Computed values

In the lab, Ti2CS (P63/mmc) at ambient pressure shows a volume of 12.49 Å³/atom (diffraction). revTPSS gives Ti2CS MAX phase (at 4 GPa) a volume of 12.1 Å3/atom.
PBE predicts that trigonal VMnPAs (P3m1) has an electronic DOS in a window of about ±0.2 eV centered on the Fermi energy of 0.691 states/eV per atom, a Fermi-surface average of vF of 2.295 10⁵ m/s, a spin polarization ratio near the Fermi energy of -4.80 % and a highest spin magnetic moment among all atomic sites of 1.836 μ_B.
Measurements on unstrained MgTe (P63mc) find a volume of 32.42 Å³/atom (diffraction). PBE+D3 gives wurtzite MgTe (uniaxial strain ∥ [0001]: +2.4%) a volume of 33.5 Å3/atom.
revPBE predicts that a freestanding sheet of SnGeTe2 (biaxial strain ε∥ = +2%) has an effective mass of electrons of 0.11 m₀.
PBEsol predicts that NbMo3As4 (Pm) (+0.5% biaxial strain in the (001) plane) has a unit-cell parameter a of 6.017 angstrom, a length of lattice vector b of 3.395 angstrom, a c-axis length of 6.399 angstrom, a ρ of 8.645 g/cc, an average nearest-neighbor distance of 2.532 angstrom and a min. As–1NN distance of 2.502 angstrom.
HSE06 predicts that SnSiC2 (P3m1) (+2.4% biaxial strain in the (0001) plane, other dimensions held) has a computed minimum direct band gap of 2.522 eV.
In the lab, unstrained Sb2SeTe2 (R-3m) shows a volume of 30.32 Å³/atom (302 K, diffraction). PBE+D3(BJ) predicts that tetradymite-type Sb2SeTe2 (R-3m) (biaxially strained by -0.8% in the (0001) plane) has a volume of 29.4 Å3/atom.
PBE predicts that orthorhombic Co3NiSi8 (Cmmm) (biaxially strained by -1.6% in the (010) plane) has a volume of 12.7 Å3/atom.
PET-OMat-S (machine-learned potential) gives monoclinic Fe5Mn5B4Si2 (Cm) an isotropic shear modulus μ (Hill approximation) of 123.0 GPa and a Hill Young's modulus EH of 305.3 GPa.
PBE predicts that rhombohedral Fe2S3 (R-3c) (ε_biax = +1.6% in the (0001) plane, all other strains zero) has an average in-plane stress (tensile positive) of 5.220 GPa.
r2SCAN gives orthorhombic GeSi2O6 (C222) (at 9 GPa) (remark: doubtful) a hole eff. mass (directional harmonic avg.) of 2.381 m₀.
PBEsol gives monoclinic Sn2GeSiO8 (C2) (uniaxial strain ∥ [100]: +1.5%) a maximum distance from O to its first-shell neighbors of 1.965 angstrom.
rSCAN gives rhombohedral Fe2RuScO6 (R3) an electronic DOS in a window of about ±0.2 eV centered on the Fermi energy of 0.386 states/eV per atom, a spin polarization ratio near the Fermi energy of -99.50 % and a highest spin magnetic moment among all atomic sites of 3.875 μ_B.
PBEsol gives cubic SnZrSrBaO6 (F-43m) (biaxially strained by -1.2% in the (001) plane) a total energy per atom referenced to zero strain of 4.686 meV/atom and an average in-plane stress (tensile positive) of -4.435 GPa.
PW91 predicts that wurtzite AlN (shear strain of +2.4% between the [0001] and [11-20] directions) has a hole eff. mass (directional harmonic avg.) of 0.697 m₀, a total energy per atom referenced to zero strain of 2.167 meV/atom and a σ_shear of 2.678 GPa.
PBEsol gives Pb11Bi (Pmm2) (+1.6% uniaxial strain along [001]) (remark: doubtful) an electronic DOS in a window of about ±0.4 eV centered on the Fermi energy of 0.469 states/eV per atom.
PET-OMat-S (machine-learned potential) predicts that trigonal CrTi2N3 (P-3m1) has a volume of 9.3 Å3/atom.
rev-vdW-DF2 gives monoclinic Tc2N3F3 (C2) a volume of 12.5 Å3/atom.
PBE+D3(BJ) gives trigonal Ga2Au2SSe3 (P3m1) (remark: doubtful) an average distance from the Au site to its 4 nearest neighbors of 2.557 angstrom.
HSE06@PBE gives TaSbO5 (I4mm) (at 7.5 GPa) a computed minimum direct band gap of 4.009 eV.
rigid-ion Morse (force field) predicts that TiSiO4 (P-6m2) (-0.5% uniaxial strain along [11-20]) has a volume of 20.0 Å3/atom.
PBEsol gives K2AgVSe4 (Fddd) (-1% biaxial strain in the (001) plane) a maximum distance from V to its first-shell neighbors of 2.303 angstrom and an out-of-plane strain normal to (001) of 0.721 %.
revTPSS gives orthorhombic Co2W2CS (Pmn2_1) (uniaxial strain ∥ [010]: +3%) an electronic DOS in a window of about ±0.4 eV centered on the Fermi energy of 0.573 states/eV per atom.
r2SCAN0 gives monoclinic PtZrSe4 (P2/m) (shear strain of +1.12% between the [001] and [010] directions) a computed E_gap of 1.12 eV.
r2SCAN predicts that tetragonal Hf2ScKO6 (P4/mmm) (remark: doubtful) has an effective mass of electrons of 1.27 m₀.
SevenNet-0 (machine-learned potential) predicts that rhombohedral GaZnYO4 (R3m) (biaxially strained by +1.6% in the (10-10) plane) has a total energy per atom referenced to zero strain of 3.990 meV/atom and an average in-plane stress (tensile positive) of 3.115 GPa.
LDA predicts that ZnGeO2 (P4/nmm) (remark: doubtful: it includes the strain energy of another functional's geometry) has an E_f of -1.28 eV per atom.
PBE predicts that Pb2FeNbO6 (P4/mmm) has an E_f of -1.71 eV per atom.
PBEsol predicts that rhombohedral NbBiCs4Br12 (R-3m) (remark: doubtful) has an effective mass of electrons of 3.64 m₀.
r2SCAN predicts that cubic SnZrSr2O6 (Fm-3m) has a volume of 13.9 Å3/atom.
CHGNet 0.3.0 (machine-learned potential) gives LiI (P63mc) a lowest optical phonon frequency at Γ (imaginary shown as negative) of 20.56 1/cm.
SevenNet-l3i5 (machine-learned potential) gives rhombohedral NiBaSe2 (R-3m) a single-crystal elastic constant C11 of 20.45 GPa, a single-crystal elastic constant C12 of 120.4 GPa, a single-crystal elastic constant C13 of 50.26 GPa, a single-crystal elastic constant C33 of 72.01 GPa and a single-crystal elastic constant C44 of 20.68 GPa.